| Compound | Symmetry | System | Functional | Remark | Result | observed |
|---|---|---|---|---|---|---|
| MnCo4Pd4 | I4/mmm | on the lattice of MnCo4Ni4 | r²SCAN | - | elastic constant C13 367.8 GPa; elastic constant C33 488.2 GPa; elastic constant C44 201.3 GPa; largest spin moment on one atom 3.566 μB; Poisson's ratio (Hill average) 0.360; longitudinal speed of sound in a polycrystal 6.981 km/s | - |
| NaTiS2 | P-3m1 | at 15 GPa | r²SCAN | - | density of states within about 0.2 eV of the Fermi level 0.467 states/eV per atom; mean Fermi velocity 3.957 10⁵ m/s | - |
| CoRu$_{3}$WSi$_{5}$ | P4mm, tetragonal | - | r²SCAN | - | lattice constant a 2.911 Å; lattice constant c 14.51 Å; density 9.265 g/cm³; mean distance to the nearest neighbour 2.501 Å | - |
| Sr$_{4}$PSbICl | P-1, triclinic | P-1 order | CAM-B3LYP | doubtful: it includes the strain energy of another functional's geometry | energy relative to the P2/m order -56.62 meV/atom | - |
| Pb$_{2}$Cd$_{3}$Se$_{5}$ | Imm2, orthorhombic | - | r²SCAN | - | theoretical band gap 1.56 eV | - |
| FePd3 | Pmmn | spins up-down-up-down | DFT-LDA | - | largest spin moment on one atom 3.216 μB; energy relative to the parallel start 153.0 meV per Fe atom | FePd3 (Pm-3m): ordered moment 3 μB (for Fe, neutron diffraction) |
| Ba6NiAu | P-31c | +2.25% shear strain between [1-100] and [0001] | r²SCAN | - | mean distance to the nearest neighbour 3.134 Å; shortest distance from Ni to its first shell of neighbours 3.094 Å; longest distance from Ni to its first shell of neighbours 3.141 Å | - |
| CH6BF4N3 | R3m | at 2 GPa | r2SCAN+D3(BJ) | - | volume 8.0 Å³/atom | CH6BF4N3 (R3m) at ambient pressure: volume 9.73 Å³/atom (diffraction) |
| VRhAuZn | I-4m2 | - | PET-OMat-S (machine-learned potential) | without LO-TO splitting | top optical phonon 208 cm-1 | - |
| Pb$_{2}$BaTl$_{2}$Te$_{4}$ | C2/m, monoclinic | - | HSEsol | - | theoretical band gap 0.79 eV | - |
| GaFeV | I4mm, tetragonal | - | GGA-PBEsol | - | volume 12.1 Å³/atom | - |
| CdIn4P4S | R3m | - | GGA-PBEsol | - | mean electron mass 0.05 m_e | - |
| AlGa$_{2}$InAs$_{4}$ | I-4, tetragonal | - | GGA-PBEsol | - | mean electron mass 0.04 m_e | - |
| CaSrRb$_{2}$AsP | Pm, monoclinic | -1.5% uniaxial strain along [100] | r2SCAN+D3(BJ) | - | mean electron mass 0.27 m_e | - |
| GeSe$_{3}$ | P2$_{1}$/m, monoclinic | - | r2SCAN+rVV10 | - | energy of formation -0.05 eV/atom | - |
| C2H3N | P21/c | at 3 GPa | r2SCAN+D3(BJ) | without LO-TO splitting | top optical phonon 3154 cm-1 | C2H3N (P21/c) at ambient pressure: highest zone-centre phonon 3000 cm⁻¹ (81 K, infrared transmission) |
| caesium hexafluoroiridate(IV) | P-3m1, trigonal | - | HSE | - | largest spin moment on one atom 0.635 μB | - |
| C$_{10}$H$_{2}$F$_{4}$O$_{2}$S | P-1, triclinic | at 2 GPa | r2SCAN+D3(BJ) | without LO-TO splitting | top optical phonon 3309 cm-1 | - |
| HgSnCd$_{3}$Se$_{5}$ | R3m, rhombohedral | - | PET-OMat-S (machine-learned potential) | - | lowest optical phonon at the zone centre (negative if imaginary) -47.77 cm⁻¹ | - |
| Sr2ZnAg4Ga3 | P-4m2 | on the lattice of Sr2MgAg4Ga3 | vdW-DF2 | - | density of states within about 0.2 eV of the Fermi level 0.544 states/eV per atom | - |
| ZnGaNO | Pca21 | - | GGA-PBEsol | - | hole mass (harmonic mean over directions) 0.537 m_e; median energy of the optical transitions 7.204 eV | - |
| Pb4CdS4Te | I4/m | +0.5% uniaxial strain along [100] | GGA-PBEsol | - | mean electron mass 0.22 m_e | - |
| Mo$_{2}$VO$_{8}$ | P-3m1, trigonal | - | r2SCAN+rVV10+SOC | - | density of states within about 0.4 eV of the Fermi level 0.208 states/eV per atom; largest spin moment on one atom 0.905 μB; largest orbital moment on one atom, in size 0.036 μB | - |
| uranium digermanide | Cmmm, orthorhombic | - | GGA-PBEsol | - | longest distance from U to its first shell of neighbours 3.404 Å | - |